Calculated properties

With GGA-PBEsol, we obtain for CsRbSnCl6 (F-43m) a volume of 30 Å³/atom.
Calculations on Co10Pd5Ni (Pm) with EAM (force field) yield a shear modulus (Hill average) of 51.51 GPa and a Young's modulus (Hill average) of 140.6 GPa.
With revPBE+D3(BJ), we obtain for wurtzite AlN (P63mc) (+2% uniaxial strain along [11-20]) a hole mass (harmonic mean over directions) of 0.629 m_e, an energy relative to the unstrained cell of 3.840 meV/atom and a uniaxial stress, positive in tension of 5.950 GPa.
With revTPSS, we obtain for YScAl₂O₆ (P3̄m1) (fixed YLuAl₂O₆ cell) a theoretical smallest direct gap of 3.892 eV.
Calculations on FeCoPtNi (Pmm2) with GGA-PBEsol yield a lattice constant a of 2.611 Å, a lattice constant b of 3.506 Å, a lattice constant c of 5.216 Å, a density of 12.82 g/cm³, a mean distance to the nearest neighbour of 2.499 Å and a shortest distance from Fe to its first shell of neighbours of 2.499 Å.
With rVV10, we obtain for Sn$_3$Si (P3m1) a density of states within about 0.2 eV of the Fermi level of 0.123 states/eV per atom.
Calculations on NiCoAl$_2$ (P4/mmm) (at the lattice parameters of RuCoAl$_2$) with vdW-DF-C09 yield a magnetic moment of 0.1 μB/atom.
Calculations on cubic caesium tin iodide (Pm$\bar{3}$m) with r²SCAN yield a shear modulus (Hill average) of 8.76 GPa, a Young's modulus (Hill average) of 22.53 GPa, an elastic constant C11 of 41.89 GPa, an elastic constant C12 of 5.32 GPa and an elastic constant C44 of 5.09 GPa.
With HSE03, we obtain for a sheet of CoCl2 (+0.75% uniaxial strain along a shortest lattice vector) a largest spin moment on one atom of 2.651 μB.
Calculations on Sc$_2$TaVO$_8$ (I$\bar{4}$) (+3% biaxial strain parallel to (001)) with r2SCAN+rVV10 yield an electron effective mass of 4.01 m_e.
Calculations on Sn3Ge2SiN8 (Pm) (-2% biaxial strain in the (001) plane) with r²SCAN yield a volume of 14 Å³/atom.
With GGA-PBEsol, we obtain for SrZnSn$_2$O$_6$ (R3) a formation energy of -1.9 eV/atom.
In the lab, unstrained HfOs (Pm-3m) shows a = 3.239 Å (diffraction). With GGA-PBE, we obtain for B2 HfOs (-1% biaxial strain parallel to (111)) a lattice constant a of 3.243 Å, a density of 17.96 g/cm³, a mean distance to the nearest neighbour of 2.796 Å, a shortest distance from Os to its first shell of neighbours of 2.796 Å, a longest distance from Os to its first shell of neighbours of 2.844 Å and a strain normal to the (111) plane of 0.904 %.
With PBE0@PBE, we obtain for W$_3$MoSe$_{12}$ (P4) a theoretical smallest direct gap of 1.355 eV.
Calculations on Hf$_4$SnGeSi$_2$O$_{16}$ (P$\bar{4}$m2) ((001) in-plane biaxial strain of +1.5%, no out-of-plane cell relaxation) with GGA-PBE yield a mean distance to the nearest neighbour of 1.823 Å, a shortest distance from Si to its first shell of neighbours of 1.657 Å and a longest distance from Si to its first shell of neighbours of 1.666 Å.
Calculations on Al$_2$Ga$_2$PAs$_3$ (Pm) with GFN1-xTB (tight binding) yield a volume of 22 Å³/atom.
Calculations on AuAg$_3$Sn$_4$ (P2/m) (at the lattice parameters of AuCu$_3$Sn$_4$) with LAK yield a density of states within about 0.2 eV of the Fermi level of 0.256 states/eV per atom.
Calculations on SrAl$_2$ZrO$_6$ (Imm2) with MACE-MPA-0 (machine-learned potential) (remark: without LO-TO splitting) yield a highest zone-center phonon of 747 cm-1.
With GGA-PBEsol, we obtain for BaPbSn$_2$O$_6$ (Amm2) (+1% biaxial strain parallel to (001)) a lowest optical phonon at the zone centre (negative if imaginary) of -41.47 cm⁻¹.
Calculations on RuCu$_2$Co$_2$ (I4/mmm) with MACE-MPA-0 (machine-learned potential) (remark: without LO-TO splitting) yield a highest zone-center phonon of 245 cm-1.
With PET-OMat-S (machine-learned potential), we obtain for L21 LaCu$_2$In (uniaxially strained by -4.5% along [111]) an energy relative to the unstrained cell of 9.481 meV/atom and a uniaxial stress, positive in tension of -3.915 GPa.
Calculations on Mg2Pd3O8 (P63mc) with PBE0@PBE yield a theoretical band gap of 3.2 eV.
Calculations on a 2D sheet of InGaS$_2$ (-1% equibiaxial in-plane strain) with HSEsol yield a theoretical smallest direct gap of 2.967 eV.
When SrS (Fm-3m) at ambient pressure is measured, the band gap is 4.1 eV. With HSE06@PBE, we obtain for rock-salt strontium monosulfide (Fm$\bar{3}$m) (at 3 GPa) a theoretical band gap of 3.4 eV.
With GGA-PBEsol, we obtain for Cu$_6$Sb$_3$As (R$\bar{3}$m) (remark: doubtful) a density of states within about 0.2 eV of the Fermi level of 0.545 states/eV per atom.
With PET-OMAD-S (machine-learned potential), we obtain for Pb$_2$CdSeTe$_2$ (P3m1) (at 3 GPa) a bulk modulus of 61 GPa.
Calculations on V2NbCN2 (Pm) with LDA yield a density of states within about 0.2 eV of the Fermi level of 0.250 states/eV per atom.
With PBE+D3, we obtain for CdZnIn$_4$O$_8$ (F$\bar{4}$3m) an electron effective mass of 0.18 m_e.
Calculations on InGe$_2$SbTe$_5$ (P3m1) with rev-vdW-DF2 (remark: doubtful: the gap is so narrow that the bands may be crossed or inverted) yield a theoretical band gap of 0.0 eV.
With PET-OMAD-S+D3(BJ) (machine-learned potential), we obtain for WMoS2Se2 (P3m1) (+1% uniaxial strain along [11-20]) a volume of 18 Å³/atom.
Calculations on Li$_4$NbCu$_3$O$_8$ (C2/m) with r²SCAN (remark: doubtful: it includes the strain energy of another functional's geometry) yield a formation energy of -1.7 eV/atom.
With PET-OMat-S (machine-learned potential), we obtain for KMgSb (P4/nmm) an elastic constant C44 of 10.99 GPa, a Poisson's ratio (Hill average) of 0.237, a longitudinal speed of sound in a polycrystal of 3.590 km/s, a transverse speed of sound in a polycrystal of 2.107 km/s and an elastic Debye temperature of 217.7 K.